DFT results

At the rigid-ion Morse (force field) level, ordered Ge0.25Si0.75O2 (space group C2) (-1.6% uniaxial deformation along [010]) shows a strain energy of 0.470 meV atom⁻¹ and a uniaxial stress (+ tensile, − compressive) of -0.642 GPa.

At the EAM (force field) level, L12 NiPd3 (remark: without LO-TO splitting) shows a highest Γ-point phonon frequency of 228 cm-1.

According to r2SCAN+D3(BJ)-ATM, ordered Ta0.5Nb0.5N (space group P-6m2) (remark: without LO-TO splitting) has a highest Γ-point phonon frequency of 674 cm-1.

According to LDA (VWN), V2FeSi (space group Fm-3m) (remark: not the ground state) has an electronic DOS in a window of about ±0.2 eV centered on the Fermi energy of 1.284 states/eV per atom, a mean carrier speed at the Fermi energy of 2.430 10⁵ m/s, a spin polarization near the Fermi level of 16.89 % and a largest single-site spin moment (m_max) of 1.803 μB.

According to GFN1-xTB (tight binding), NbSi7C8 (space group P3m1) has an atomic volume of 12 Å³ per atom.

At the DFT (PBEsol) level, ordered TiGe0.25Si1.75 (space group C2) (+3% uniaxial deformation along [001]) shows a strain energy of 10.56 meV atom⁻¹ and a uniaxial stress (+ tensile, − compressive) of 8.028 GPa.

According to HSE06@PBE, ordered MoS0.75Te1.25 (space group Cm) (-2.25% uniaxial deformation along [100]) (remark: doubtful) has a calculated band gap E_g of 0.6 eV.

According to DFT (PBE), Ti3V2CN4 (space group R3m) (at 12 GPa) has an electronic DOS in a window of about ±0.2 eV centered on the Fermi energy of 0.465 states/eV per atom.

At the PBE+D3(BJ) level, trigonal tellurium (at 1.5 GPa) shows an atomic volume of 31 Å³ per atom. In experiments on Te (P3121) at ambient pressure, the volume is 33.94 Å³/atom (diffraction).

At the DFT-LDA level, SnSSe (space group P3m1) shows a calculated band gap E_g of 0.2 eV. When SnSSe (alloy, P-3m1) is measured, the band gap is 1.59 eV (nanostructure, diffuse reflectance).

At the LAK level, Pb2BiTaO6 (space group Amm2) (+3% (100) biaxial strain) shows a calculated band gap E_g of 2.3 eV.

At the DFT-LDA level, Si5C3Ge2 (space group Imm2) shows an atomic volume of 13 Å³ per atom.

At the SevenNet-0 (machine-learned potential) level, InGa4Al3N8 (space group Cm) shows a compression modulus of 181 GPa.

According to r2SCAN meta-GGA, Ti2V2Si3Ge (space group Pm) (-1.2% uniaxial deformation along [100]) has an electronic DOS in a window of about ±0.2 eV centered on the Fermi energy of 0.631 states/eV per atom, a strain energy of 1.880 meV atom⁻¹ and a uniaxial stress (+ tensile, − compressive) of -3.427 GPa.

According to DFT (PBEsol), ordered Hf0.6Zr0.4N (space group R-3m) has an electronic DOS in a window of about ±0.2 eV centered on the Fermi energy of 0.322 states/eV per atom.

According to rev-vdW-DF2, germanium(II) sulfide (space group P6_3/mmc) has an atomic volume of 20 Å³ per atom. Experimentally, GeS (Pnma) has a volume of 20.48 Å³/atom (diffraction).

According to SevenNet-0 (machine-learned potential), MgCd2ZnSe4 (space group R3m) (remark: without LO-TO splitting) has a highest Γ-point phonon frequency of 271 cm-1.

According to PET-OMat-S (machine-learned potential), TaNbMo2 (space group Imm2) has a lowest ω_opt(Γ) (< 0 if imaginary) of 156.0 cm-1.

At the PBEsol+U level, BST 50/50 (space group Pm) (at 2 GPa) (remark: doubtful) shows an atomic volume of 12 Å³ per atom.

At the SevenNet-0 (machine-learned potential) level, Pt2Ru2GeSi3 (space group Pm) shows a compression modulus of 126 GPa.

According to DFT-LDA, Ta3W5 (space group Pmmm) has an atomic volume of 16 Å³ per atom.

According to PET-OMat-S (machine-learned potential), δ-tungsten mononitride has a compression modulus of 374 GPa. When WN (P-6m2) is measured, the bulk modulus is 342 GPa (powder, hydrostatic volume compression).

At the SevenNet-l3i5 (machine-learned potential) level, Nd2Ti2O5Se (space group P4/mmm) shows a G_Hill of 40.66 GPa, an E_VRH of 110.5 GPa, a stiffness matrix element C11 of 274.7 GPa, a stiffness matrix element C12 of 132.6 GPa, a stiffness matrix element C13 of 60.71 GPa and a stiffness matrix element C33 of 174.7 GPa.

At the rev-vdW-DF2 level, 3R-MoS2 (space group R3m) shows an average electron effective mass of 0.65 m0. When MoS2 (P63/mmc) is measured, the electron mass is 0.85 m_e (approximate, electron-doped surface layer, density of order 1e13 cm-2, ARPES).

At the DFT-LDA level, Sc2GeSiO7 (space group Cm) (+1.6% (001) biaxial strain) shows a calculated E_g (direct) of 4.447 eV.

According to r2SCAN meta-GGA, potassium strontium orthovanadate (space group P2_12_12_1) has a largest single-site spin moment (m_max) of 0.000 μB.

According to SevenNet-l3i5+D3(BJ) (machine-learned potential), ordered Sc0.5In0.5N (space group C2/m) (+1.6% uniaxial deformation along [001]) has an atomic volume of 12 Å³ per atom.

At the DFT-LDA level, AgH4AsO4 (space group P2/m) (remark: doubtful: it includes the strain energy of another functional's geometry) shows a formation energy per atom of -0.9 eV/atom.

According to DFT (PBEsol), ordered Ga0.75Al0.25P (space group Amm2) (-1.5% (001) biaxial strain) has an atomic volume of 20 Å³ per atom.

According to DFT (PBE), MgZn2O3 (space group Imm2) (+3% (001) biaxial strain) has a total (electronic + ionic) dielectric constant of 9.

According to DFT (PBEsol), CdCu3Sn2O8 (space group Imm2) has a formation energy per atom of -1.1 eV/atom.

According to PBE0, Cs6OBr4 (space group R-3c) has a calculated E_g (direct) of 3.824 eV.